DFT results

At the vdW-DF-C09 level, ScCo₂Sn intermetallic [Fm3̄m] shows a density of electronic states g(E) within roughly 0.2 eV on either side of the Fermi level of 0.442 states/eV per atom, an average electron speed at the Fermi level of 3.649 10⁵ m/s, a spin polarisation in the vicinity of the Fermi level of 61.37 % and a maximum local spin moment of 0.538 μB. Experiment gives it an ordered moment of 0.55 μB (for Co, magnetization at 5 K). According to AM05, magnesium rhodium copper boride (MgRh₂CuB) [P4/mmm] has a lowest optical phonon frequency at Γ (imaginary shown as negative) of 76.86 cm-1. At the DFT-PBEsol level, zirconium tin oxide (ZrSnO₄) [C2/m] shows an ω_max(Γ) of the simulation cell of 835.7 cm-1 and an energy relative to the composition-weighted average of SnO₂ and ZrO₂ in their C2/m forms of -16.20 meV/atom. At the DFT-HSE06 level, Ga2Al2N3As [Cmm2] shows a calculated electronic band gap of 0.3 eV. At the DFT-PBEsol level, radium lead tungsten oxide (RaPbWO₆) [P312] shows a single-crystal elastic constant C33 of 74.20 GPa, a single-crystal elastic constant C44 of 26.02 GPa, a ν (Hill average) of 0.342, a polycrystalline P-wave velocity of 3.764 km s⁻¹, a transverse wave speed cT in a polycrystalline solid of 1.843 km s⁻¹ and a Debye characteristic temperature from elastic data of 240.1 K. At the r2SCAN+rVV10 level, ordered Sn₀.₂₅Ge₀.₇₅Te [P3m1] (remark: without LO-TO splitting) shows a highest Γ-point phonon frequency of 206 cm-1. According to MS-PBEl, zirconium iridium nickel silicide (ZrIrNiSi₂) [I4̄m2] (on the lattice of ZrCoNiSi2) has a density of electronic states g(E) within roughly 0.2 eV on either side of the Fermi level of 0.521 states/eV per atom. According to DFT-PBEsol, W₂CoIr₃ intermetallic [R3̄m] (remark: not the ground state) has a density of electronic states g(E) within roughly 0.2 eV on either side of the Fermi level of 1.271 states/eV per atom, a spin polarisation in the vicinity of the Fermi level of -15.20 %, a GH of 157.6 GPa, an isotropic Young's modulus in the Voigt–Reuss–Hill (VRH) scheme of 408.8 GPa, a single-crystal elastic constant C11 of 572.0 GPa and a single-crystal elastic constant C12 of 225.6 GPa. At the PBEsol+DMFT level, Li₃VSe₂Te₂ [Cmm2] shows a largest persistent d-electron local moment in the paramagnet of 0.000 μB and an instantaneous d-shell moment (maximum over sites) of 1.745 μB. At the TASK level, Cd₂HgSTe₂ [Imm2] shows a calculated electronic band gap of 1.1 eV. According to DFT-r2SCAN, Pd₂AgSn intermetallic [P4/mmm] has a density of electronic states g(E) within roughly 0.2 eV on either side of the Fermi level of 0.432 states/eV per atom. At the optB88-vdW level, TaV2SiC4 [P3m1] (+2% biaxial strain in the (10-10) plane) shows a density of electronic states g(E) within roughly 0.2 eV on either side of the Fermi level of 0.656 states/eV per atom, an elastic strain energy of 10.27 meV/atom and an average in-plane stress (σxx + σyy)/2 (tensile > 0) of 6.861 GPa. According to DFT-r2SCAN, Au₃In intermetallic [Pmm2] (on the lattice of Au3Ag) has a mean nearest-neighbour distance of 2.889 Å and a ⟨d⟩ from the In site to its 12 NNs of 2.915 Å. At the PET-OMat-S (machine-learned potential) level, Nb₂PtAl₃ intermetallic [Cmmm] shows a GH of 66.97 GPa, an isotropic Young's modulus in the Voigt–Reuss–Hill (VRH) scheme of 174.9 GPa, a ν (Hill average) of 0.306, a polycrystalline P-wave velocity of 5.499 km s⁻¹, a transverse wave speed cT in a polycrystalline solid of 2.908 km s⁻¹ and a Debye characteristic temperature from elastic data of 383.0 K. At the DFT-PBEsol level, In₅GaN₂P₂As₂ [P1] shows an empirically predicted hardness HV of 5.168 GPa, a polycrystalline P-wave velocity of 4.660 km s⁻¹, a transverse wave speed cT in a polycrystalline solid of 2.449 km s⁻¹ and a Debye characteristic temperature from elastic data of 293.6 K. According to DFT (LDA), rubidium gold chloride (Rb₂AuCl) [R3̄m] has a directional harmonic mean hole mass ⟨1/mh*⟩⁻¹ of 2.437 m_e. According to DFT (LDA), TaMoCoPt intermetallic [P1̄] has a density of electronic states g(E) within roughly 0.4 eV on either side of the Fermi level of 0.767 states/eV per atom. According to PET-OMAD-S (machine-learned potential), InAl3N3As [Pm] (at 8 GPa) (remark: without LO-TO splitting) has a highest Γ-point phonon frequency of 757 cm-1. According to r2SCAN+rVV10, nickel gold silicide (NiAu₂Si) [I4/mmm] has a volume of 14 Å^3/atom. According to DFT-HSE06, 9R-BaRuO₃ [R3̄m] (-0.8% uniaxial strain along [0001]) has a volume of 13 Å^3/atom. In experiments on unstrained BaRuO3 (R-3m), the volume is 13.78 Å³/atom (diffraction). At the PET-OMat-S (machine-learned potential) level, aluminum arsenide (AlAs) (+1.5% biaxial strain in the (001) plane) shows a volume of 24 Å^3/atom. In the lab, unstrained AlAs (F-43m) shows a volume of 22.67 Å³/atom (diffraction). According to SevenNet-l3i5 (machine-learned potential), Eu₂AgMg intermetallic [Amm2] (remark: doubtful: it relaxed to a cell whose proportions differ from the given one's by over 8%) has a lowest optical phonon frequency at Γ (imaginary shown as negative) of 55.57 cm-1. At the DFT-PBEsol level, Pb₄SSe₂Te [R3m] shows a directional harmonic mean hole mass ⟨1/mh*⟩⁻¹ of 0.576 m_e. At the DFT-r2SCAN level, Pb₃Sn₃Se₂Te₄ [C2/m] (-1.5% biaxial strain in the (010) plane) shows a volume of 31 Å^3/atom.